First-principles data

When trigonal RhMgRbCl6 (11-20) in P312 (film 9.4 angstroms in thickness) is calculated with HISS, the calculated smallest direct gap is 3.344 eV. We ran r²SCAN on orthorhombic Al2Ga3P3Sb2 (100) in Imm2 (film 8.1 angstroms in thickness) and found that its calculated smallest direct gap is 1.270 eV. We ran HSE12 on monoclinic Cu2TeSe3 (010) in Cc (film 17.1 angstroms in thickness) and found that its calculated smallest direct gap is 1.193 eV. We ran TM on a 2D sheet of trigonal Ga2TeS in P-3m1 (1L nanosheet) and found that its calculated smallest direct gap is 1.131 eV. When the (11-20) surface of MgHgI2 in R-3m (8.2 Å film) is calculated with sX-LDA (remark: doubtful: the cells may differ in a second way, such as a distortion that only some of them made, so their differences needn't come from the stated change), the calculated smallest direct gap is 2.294 eV. When CdInSbS in R3m is calculated with HSE, the calculated smallest direct gap is 0.274 eV. When orthorhombic Zn3Mg2SSe4 in Imm2 is calculated with HSE, the calculated smallest direct gap is 2.797 eV. When the (0001) surface of YBiO3 in R-3 (19.7 Å film) is calculated with HSE, the calculated smallest direct gap is 3.735 eV. In the lab, YBiO3 (defective fluorite-type cubic, Fm-3m) shows a smallest direct gap of 3.6 eV (film, spectroscopic ellipsometry and optical transmission). When half-Heusler NiTiGe (110) (film 9.9 angstroms in thickness) is calculated with HSE, the calculated smallest direct gap is 0.569 eV. We ran DFT-LDA on orthorhombic SiGe in Pmma and found that its calculated smallest direct gap is 0.398 eV. We ran HISS on the (001) surface of IrAsTe in P213 (15.4 Å film) and found that its calculated smallest direct gap is 1.229 eV. We ran r2SCAN+rVV10 on tetragonal Zn2OS (110) in I-42d (film 5.2 angstroms in thickness) and found that its calculated smallest direct gap is 2.354 eV. When monoclinic Pb2SeTe in C2/m is calculated with HISS, the calculated smallest direct gap is 1.109 eV. Measurements on PbSe0.5Te0.5 (alloy, Fm-3m) find a band gap of 0.3 eV (300 K, optical gap). We ran HISS on monoclinic Sn5S6 (110) in C2/m (film 11.8 angstroms in thickness) (remark: doubtful: the cells may differ in a second way, such as a distortion that only some of them made, so their differences needn't come from the stated change) and found that its calculated smallest direct gap is 1.815 eV. When the (110) surface of CsLiPbSe2 in C2/m (8.6 Å film) is calculated with MS1, the calculated smallest direct gap is 2.260 eV. We ran HSEsol on monoclinic Cs2Po5 (001) in C2/m (film 5.3 angstroms in thickness) and found that its calculated smallest direct gap is 1.076 eV. When a thin film exposing the (100) face of NiRb2Sb2 (~7 Å thick, indexed on the ordered crystal's axes, outermost Sb replaced by As) is calculated with DFT-LDA, the calculated smallest direct gap is 0.637 eV. When a 2D sheet of rhombohedral GST-124 in R3m (thickness of 2 layers) is calculated with HSE (remark: doubtful: the gap is so narrow that the bands may be crossed or inverted), the calculated smallest direct gap is 0.152 eV. We ran HSE on orthorhombic silver indium ditelluride in Pna21 and found that its calculated smallest direct gap is 1.068 eV. As measured, AgInTe2 (I-42d) has a smallest direct gap of 1.12 eV (300 K, absorption). We ran r2SCAN+rVV10 on rhombohedral PtSnTiS6 in R3 and found that its calculated smallest direct gap is 1.091 eV. When tetragonal Ga2MgTe4 (101) in I-42m (film 21.4 angstroms in thickness) is calculated with r2SCAN+rVV10, the calculated smallest direct gap is 1.202 eV. When a 2D sheet of rhombohedral cobaltic chloride in R-3 (thickness of 3 layers) is calculated with DFT-LDA, the calculated smallest direct gap is 0.924 eV. We ran N12-SX on tetragonal In2ScYN4 in I-4m2 and found that its calculated smallest direct gap is 2.388 eV. We ran HSE06+D3(BJ) on a 2D sheet of monoclinic Ga2SeS in P2/m (thickness of 2 layers) and found that its calculated smallest direct gap is 2.615 eV and its hole mass (harmonic mean over directions) is 3.813 m_e.